{"compound": "β-Ca2SiO4", "system": "nitrogen substituting for oxygen, at (0.33, 0.75, 0.31) on a 4e lattice site", "method": "r2SCAN with HSE06 band edges", "unpaired-spin count for q = +2": 1, "unpaired-spin count for q = +1": 0.00, "unpaired-spin count for q = 0": 1, "unpaired-spin count for q = -1": 0.00}
{"compound": "Cu1 F7 Ru1(101) surface", "space_group": "Imma", "system": "outermost layer 2 F, subsurface 2 F and 2 F, from the bulk band edges", "method": "DFT-r2SCAN", "EA [eV]": 7.71}
{"compound": "Zn2TeSe", "space_group": "I-42d", "system": "Li on Zn's site", "method": "DD-RSH-CAM", "acceptor ionization energy (0/−) [eV]": 0.06, "E_c − ε(0/−) [eV]": 2.74}
{"compound": "Be8 Na6 O11", "space_group": "P-1", "method": "DFT-r2SCAN", "V/N [Å3/atom]": 10.3, "experiment": "volume = 10.64 Å³/atom (diffraction)"}